DFT results

Compound  Space group  Case  experiment  Theory  Remark  Result
CrB-type AlHf  -  -  density 9.07 g/cm³ (Bf type, powder, X-ray density from cell), a = 3.253, b = 10.822, c = 4.28 Å (on the paper's own axes)  DFT-PBEsol  -  density 9.225 g/cm³; mean distance to the nearest neighbour 2.737 Å; lattice constant a 3.211 Å; lattice constant b 10.79 Å; lattice constant c 4.270 Å; mean distance from the Al site to its 9 nearest neighbours 2.835 Å
HfP2O6F2  P-3m1  -  -  HSE06+D3  without LO-TO splitting  top optical phonon 1179 cm-1
Sc<sub>2</sub>Zr<sub>2</sub>Ag intermetallic  I4/mmm, No. 139  -  -  DFT-PBEsol  -  energy of formation -0.12 eV/atom
rubidium platinum carbide (Rb<sub>2</sub>PtC<sub>2</sub>)  P-3m1, No. 164  -  -  rMS-RPBEl  -  computed band gap 1.09 eV
bismuth rhodium iodide (BiRhI<sub>6</sub>)  C2, No. 5  uniaxial [100] strain of -2.25%  -  r2SCAN+D3(BJ)  -  lattice constant a 7.144 Å; lattice constant b 12.75 Å; lattice constant c 7.132 Å; density 5.804 g/cm³; mean distance to the nearest neighbour 2.742 Å; shortest distance from I to its first shell of neighbours 2.690 Å
lithium silver zirconium selenide (LiAg<sub>3</sub>ZrSe<sub>4</sub>)  P-43m, No. 215  -  -  DFT-r2SCAN  -  lowest optical phonon at the zone centre (negative if imaginary) 32.77 cm⁻¹; mean electronic relative permittivity 5.625; long-wavelength refractive index (mean over directions) 2.372; birefringence (extraordinary less ordinary index) 0.000
Zr<sub>3</sub>S<sub>3</sub>SeTe<sub>2</sub>  Cm, No. 8  +3% isotropic strain within the (001) plane  -  r2SCAN+D3(BJ)  -  lattice constant a 6.583 Å; lattice constant b 11.39 Å; lattice constant c 6.862 Å; density 4.726 g/cm³; mean distance to the nearest neighbour 2.682 Å; shortest distance from Zr to its first shell of neighbours 2.581 Å
InB<sub>2</sub>P<sub>3</sub>  P3m1, No. 156  -  -  DFT-r2SCAN  without LO-TO splitting  top optical phonon 818 cm-1
BiSb<sub>5</sub>WO<sub>12</sub>  P1, No. 1  -  -  MACE-MPA-0 (machine-learned potential)  -  bulk modulus 19 GPa
Nb<sub>3</sub>Mo<sub>3</sub>Al<sub>2</sub> intermetallic  R32, No. 155  -  -  DFT-r2SCAN  -  density of states within about 0.2 eV of the Fermi level 0.931 states/eV per atom
magnesium gallium bismuth oxide (Mg<sub>2</sub>GaBiO<sub>6</sub>)  R3, No. 146  -  -  DFT-PBEsol  -  elastic constant C13 92.13 GPa; elastic constant C33 247.5 GPa; elastic constant C44 76.73 GPa; Poisson's ratio (Hill average) 0.281; longitudinal speed of sound in a polycrystal 6.371 km/s; transverse speed of sound in a polycrystal 3.517 km/s
TaOBr<sub>2</sub>I  C2/m, No. 12  -  -  rVV10  -  hole mass (harmonic mean over directions) 1.414 m_e; shear modulus (Hill average) 17.14 GPa; Young's modulus (Hill average) 42.96 GPa; highest zone-centre vibration of the computed cell 423.8 cm⁻¹; Poisson's ratio (Hill average) 0.253
indium nickel silicide (InNi<sub>2</sub>Si<sub>2</sub>)  I4/mmm, No. 139  -  -  PET-OMat-S (machine-learned potential)  -  bulk modulus 109 GPa
Au<sub>3</sub>Cu<sub>5</sub> intermetallic  Cmmm, No. 65  -2.4% isotropic strain within the (001) plane  -  DFT (LDA)  -  computed band gap 0.00 eV
Ba<sub>2</sub>N<sub>2</sub>Cl  C2/c, No. 15  -  -  DFT-PBEsol  -  volume 22.6 Å³/atom
TiCdSeO<sub>6</sub>  P312, No. 149  -  -  evGW0@PBEsol  -  computed smallest direct gap 4.148 eV
BeMgGe<sub>2</sub>As<sub>2</sub>P<sub>2</sub>  C2, No. 5  -  -  DFT-r2SCAN  -  energy of formation -0.29 eV/atom
GeSi<sub>2</sub>  I4<sub>1</sub>/amd, No. 141  at 0.5 gigapascals  -  Tersoff (force field)  -  volume 20.7 Å³/atom
Sc<sub>2</sub>Pd<sub>3</sub>Sn<sub>2</sub> intermetallic  R3m, No. 160  -  -  DFT-PBEsol  -  lowest optical phonon at the zone centre (negative if imaginary) 68.89 cm⁻¹; resistivity from phonons at 300 K (in the basal plane) 61.59 μΩ cm; resistivity from phonons at 300 K (along c) 69.79 μΩ cm; electron-phonon coupling constant λ 0.648; electrons' mean free path at 300 K 2.759 nm
NiSi  Pmmn  -  -  BEEF-vdW  -  lowest optical phonon at the zone centre (negative if imaginary) 174.9 cm⁻¹
gallium arsenide (GaAs)  -  uniaxial [001] strain of +4.5%  -  BLYP  -  energy relative to the unstrained cell 10.83 meV/atom; uniaxial stress, positive in tension 3.150 GPa
Al<sub>3</sub>P<sub>2</sub>Sb  P3m1, No. 156  uniaxial [11-20] strain of -2.4%  -  DFT-PBEsol  -  volume 22.9 Å³/atom
MoPt<sub>2</sub>Cu intermetallic  P4/mmm, No. 123  -  -  DFT-PBEsol  -  lowest optical phonon at the zone centre (negative if imaginary) 99.03 cm⁻¹
Ba2ZnIn  Fm-3m  -  -  DFT-PBEsol  without LO-TO splitting  top optical phonon 98 cm-1
ordered Ge<sub>0.5</sub>Si<sub>2.5</sub>N<sub>4</sub>  F-43m, No. 216  at 6 gigapascals  -  evGW0@r2SCAN  -  computed smallest direct gap 5.281 eV
barium hafnium oxide (Ba<sub>3</sub>Hf<sub>2</sub>O<sub>7</sub>)  I4/mmm, No. 139  -0.75% isotropic strain within the (100) plane  -  DFT-PBEsol  without LO-TO splitting  top optical phonon 691 cm-1
CaLa<sub>2</sub>Zn intermetallic  P4/mmm, No. 123  +0.8% isotropic strain within the (100) plane  -  MS-PBEl  -  computed band gap 0.00 eV
AgCd2GaTe4  I-42m  -  -  PET-OMAD-S (machine-learned potential)  -  elastic constant C44 21.95 GPa; Poisson's ratio (Hill average) 0.335; longitudinal speed of sound in a polycrystal 3.324 km/s; transverse speed of sound in a polycrystal 1.654 km/s; elastic Debye temperature 173.9 K
AlSCl  P21/m  -  -  DFT (LDA)  without LO-TO splitting  top optical phonon 582 cm-1
ordered In<sub>0.5</sub>Ga<sub>0.25</sub>Al<sub>0.25</sub>P  Cm, No. 8  -  -  DFT-r2SCAN  -  lowest optical phonon at the zone centre (negative if imaginary) 65.73 cm⁻¹; mean electronic relative permittivity 8.942; long-wavelength refractive index (mean over directions) 2.990
lead germanide (PbGe<sub>3</sub>)  Cmcm, No. 63  -  -  revTPSS  -  density of states within about 0.2 eV of the Fermi level 0.101 states/eV per atom
indium antimonide (InSb)  Cmcm, No. 63  +3.6% isotropic strain within the (010) plane  -  r2SCAN-L  -  density of states within about 0.4 eV of the Fermi level 0.443 states/eV per atom; energy relative to the unstrained cell 12.78 meV/atom; mean in-plane stress, positive in tension 2.045 GPa